Simulation summary

DFT-r2SCAN gives orthorhombic Ag<sub>2</sub>Ga<sub>3</sub>Sn (Cmcm) a nearest neighbours (Ga–Ga) of 2.70 Å, a nearest neighbours (Ag–Ga) of 2.75 Å and a nearest neighbours (Ga–Sn) of 2.78 Å.

r²SCAN+rVV10 gives trigonal Mo<sub>3</sub>Te<sub>2</sub>Se<sub>4</sub> (P3m1) an electron mass (in the ab plane) of 0.50 m_e.

r²SCAN+U gives orthorhombic barium manganese tetrafluoride (BaMnF<sub>4</sub>) (Cmc2<sub>1</sub>) a quadrupole coupling size (Mn) of 10.2 MHz and a highest NQR line (Mn) of 3.01 MHz.

r²SCAN+U shifted to the HSE06 gap predicts that rhombohedral Li<sub>2</sub>Ni<sub>3</sub>AsO<sub>8</sub> (R-3) has a refractive index at 589 nm (across c) of 2.46 and a refractive index at 589 nm (along c) of 2.61.

DFT-r2SCAN predicts that rhombohedral Sr<sub>2</sub>AgO<sub>2</sub>F (R-3m) has a nearest neighbours (Ag–O) of 2.04 Å, a nearest neighbours (Sr–O) of 2.36 Å and a nearest neighbours (Sr–F) of 2.77 Å.

DFT-HSE06 gives LaNbO4 (P2/c) a calculated least direct gap of 5.23 eV and a calculated band gap with spin-orbit coupling of 4.94 eV. In the lab, LaNbO4 (monoclinic fergusonite, C2/c) shows a band gap of 4.35 eV (powder, UV-vis diffuse reflectance).

r²SCAN+rVV10 predicts that monoclinic bismuth disulfide (BiS<sub>2</sub>) (P2<sub>1</sub>) has an elastic constant (C44) of 23.9 GPa, an elastic constant (C55) of 27.9 GPa, an elastic constant (C66) of 10.4 GPa, an elastic constant (C15) of 0.0 GPa, an elastic constant (C25) of 0.0 GPa and an elastic constant (C35) of 0.1 GPa.

r²SCAN+U gives monoclinic K₂UI₂Br₄ (C2/m) an electron density of states mass of 8.8 m_e, an effective density of conduction states at 300 K of 6.6e+20 per cm³, a distance to the next conduction band of its spin of 0.04 eV, a hole mass of 11 m_e, a hole density of states mass of 6.8 m_e and an effective density of valence states at 300 K of 4.5e+20 per cm³.